First-principles data

cubic LiAg3Br4 (P-43m, cubic) was studied in r2SCAN+rVV10, where its shear modulus of elasticity equals 1.5 GPa and its modulus of elasticity equals 4.4 GPa.
Mg5InGa (P4/mmm) was studied in r²SCAN, where its shear modulus of elasticity equals 27 GPa and its modulus of elasticity equals 68 GPa.
Within r2SCAN+rVV10, rhombohedral zinc carbodiimide (R-3m, rhombohedral) is found to have a shear modulus of elasticity of 31 GPa and a modulus of elasticity of 86 GPa.
cubic lanthanum hydroxide oxide (P213, cubic) was studied in r²SCAN, where its shear modulus of elasticity equals 33.4 GPa and its modulus of elasticity equals 89.9 GPa.
Within r²SCAN, 2H-LiTaS2 (P63/mmc, hexagonal) is found to have a shear modulus of elasticity of 61 GPa and a modulus of elasticity of 150 GPa.
Within r²SCAN, orthorhombic potassium isocyanate (Ima2, orthorhombic) is found to have a shear modulus of elasticity of 14.6 GPa and a modulus of elasticity of 36.7 GPa.
Within r²SCAN, tetragonal ThMgAsN (P4/nmm, tetragonal) is found to have a shear modulus of elasticity of 42 GPa and a modulus of elasticity of 106 GPa.
NbNi5Ga4 (P4/nmm) was studied in r²SCAN, where its shear modulus of elasticity equals 48 GPa and its modulus of elasticity equals 133 GPa.
monoclinic Na2CaSiS4 (Pc, monoclinic) was studied in r2SCAN+rVV10, where its shear modulus of elasticity equals 19.5 GPa and its modulus of elasticity equals 50 GPa.
tetragonal LiBeAs (P4/nmm, tetragonal) was studied in r²SCAN, where its shear modulus of elasticity equals 38 GPa and its modulus of elasticity equals 92 GPa.
Cr4AlB4 (Immm) was studied in r²SCAN, where its shear modulus of elasticity equals 214.9 GPa and its modulus of elasticity equals 498 GPa.
Within r²SCAN, tetragonal lanthanum(III) phosphate (I41/a, tetragonal) is found to have a shear modulus of elasticity of 43.3 GPa and a modulus of elasticity of 118 GPa. In the lab, LaPO4 (P21/c) shows a Young's modulus of 133 GPa (polycrystal). In the lab, LaPO4 (monazite, P21/c) shows a shear modulus of 52 GPa.
Within r²SCAN, cubic calcium dihydride (Fm-3m, cubic) is found to have a shear modulus of elasticity of 34 GPa and a modulus of elasticity of 82 GPa.
Within r²SCAN, rhombohedral AgPaO3 (R-3c, rhombohedral) is found to have a shear modulus of elasticity of 45 GPa and a modulus of elasticity of 122 GPa.
ZrIBr (P-6m2) was studied in r2SCAN+rVV10, where its shear modulus of elasticity equals 18.9 GPa and its modulus of elasticity equals 47.5 GPa.
Within r²SCAN, trigonal SrLa4Ti4O15 (P3c1, trigonal) is found to have a shear modulus of elasticity of 77 GPa and a modulus of elasticity of 199 GPa.
Within GGA-PBEsol, hexagonal PaCo3B2 (P6/mmm, hexagonal) is found to have a shear modulus of elasticity of 135 GPa and a modulus of elasticity of 346 GPa.
Within r²SCAN, orthorhombic hafnium titanate (Pca21, orthorhombic) is found to have a shear modulus of elasticity of 75 GPa and a modulus of elasticity of 195 GPa.
Within r²SCAN, tetragonal CaCu4P2 (P42/mnm, tetragonal) is found to have a shear modulus of elasticity of 61 GPa and a modulus of elasticity of 156 GPa.
double perovskite Ba2MgUO6 was studied in r²SCAN, where its shear modulus of elasticity equals 62 GPa and its modulus of elasticity equals 158 GPa.
orthorhombic KBrCl2 (Pbca, orthorhombic) was studied in r2SCAN+rVV10, where its shear modulus of elasticity equals 4.8 GPa and its modulus of elasticity equals 12.8 GPa.
Within r²SCAN, Cs2Rb2(N3)3Cl (Pn-3) is found to have a shear modulus of elasticity of 9 GPa and a modulus of elasticity of 23 GPa.
Within r²SCAN, monoclinic sodium vanadium trioxide (Cc, monoclinic) is found to have a shear modulus of elasticity of 27.9 GPa and a modulus of elasticity of 73.2 GPa.
DyPd3Be2 (P6/mmm) was studied in r²SCAN, where its shear modulus of elasticity equals 73 GPa and its modulus of elasticity equals 187 GPa.
Within r2SCAN+rVV10, orthorhombic CsSrPSeS3 (Pnma, orthorhombic) is found to have a shear modulus of elasticity of 8.9 GPa and a modulus of elasticity of 23.3 GPa.
tetragonal LuSeF (P4/nmm, tetragonal) was studied in r²SCAN, where its shear modulus of elasticity equals 53 GPa and its modulus of elasticity equals 137 GPa.
rhombohedral Li2HF (R-3m, rhombohedral) was studied in r²SCAN, where its shear modulus of elasticity equals 49 GPa and its modulus of elasticity equals 112 GPa.
Within r2SCAN+rVV10, orthorhombic LuSCl (Pmmn, orthorhombic) is found to have a shear modulus of elasticity of 21.5 GPa and a modulus of elasticity of 52.9 GPa.
orthorhombic CsAgO (Cmcm, orthorhombic) was studied in r2SCAN+rVV10, where its shear modulus of elasticity equals 5.6 GPa and its modulus of elasticity equals 15.7 GPa.
orthorhombic BIBO was studied in r²SCAN, where its shear modulus of elasticity equals 115 GPa and its modulus of elasticity equals 274 GPa.
Within r²SCAN, monoclinic Na2InNpO6 (P21/c, monoclinic) is found to have a shear modulus of elasticity of 56 GPa and a modulus of elasticity of 141 GPa.
L21 Co2FeSi was studied in r²SCAN, where its shear modulus of elasticity equals 124.2 GPa and its modulus of elasticity equals 315 GPa.